Computed values

Q: What does PET-OMat-S (machine-learned potential) give for the point defect Ga_Si (next to 1 Mo, 3 Nb, 9 Si and 1 Ti) in MoNb2TiSi8 (#21) (1 in 16)?
A: The substitution energy is 0.43 eV.

Task: estimate the DFT-PBEsol result for the (110) surface of B2 PdAl (Pm-3m) (8.6 Å film).
Answer: mean distance to the nearest neighbour 2.573 Å, distance between the film's outermost nuclei 6.500 Å and shortest distance between two atoms 2.517 Å

Task: estimate the HSE03 result for AlInZnO4(11-20) (#160) (8.2 Å film).
Answer: electron affinity 3.96 eV

Task: estimate the DFT-PBEsol result for beta-silver(I) telluride.
Answer: density of states within about 0.4 eV of the Fermi level 0.140 states/eV per atom

Q: What does DFT-PBEsol give for the point defect Ga_Mg in Mg4TeO7 (#216) (1 in 8)?
A: The calculated gap between filled and empty levels is 0.000 eV.

Q: What does DFT (LDA) give for a 2D sheet of platinum(IV) sulfide (PtS2) (#164) (2 layers)?
A: The electron affinity is 5.03 eV.

Q: What does MACE-MPA-0 (machine-learned potential) give for Al2Ga2AsP3 (#6)?
A: The energy of mixing from GaAlAs2 and GaAlP2 in the Pmc21 structure is 3.655 meV/atom.

Q: What does DFT-r2SCAN give for W3Ge2Si4(100) (#42) (6.9 Å film)?
A: The work function is 4.36 eV.

Q: What does rigid-ion Morse (force field) give for SiGeO4 (P63mc)?
A: The volume is 18.9 Å³ per atom.

Q: What does DFT-r2SCAN give for the (100) surface of TiAg (P4/nmm) (8.5 Å film)?
A: The work function is 3.56 eV.

Task: estimate the DFT-PBE result for MnP-type palladium monosilicide(010) (#62) (6.9 Å film).
Answer: work function 4.56 eV

Task: estimate the revPBE result for W3Ti2CN4 (#156).
Answer: density of states within about 0.4 eV of the Fermi level 0.377 states/eV per atom

Q: What does DFT-PBEsol give for N substituting for O (next to 2 V and 1 W) in WVO4 (Cmmm) (1 in 16) (remark: not the ground state)?
A: The substitution energy is 2.67 eV.

Task: estimate the PBEsol+D3(BJ) result for a neutral Te vacancy in Ga4TeSe2S (P3m1) (32-atom cell, from the pure elements) (remark: doubtful: it includes the strain energy of another functional's geometry).
Answer: formation energy 1.88 eV

Q: What does PBE+D3(BJ) give for GaInSe2 (#160)?
A: The formation energy is -0.49 eV per atom.

Task: estimate the r2SCAN+SOC result for 1T-platinum ditelluride(10-10) (7.0 Å film).
Answer: calculated band gap 0.00 eV
In the lab, PtTe2 (layered 1T, P-3m1) shows a band gap of 0.5 eV (monolayer, scanning tunneling spectroscopy).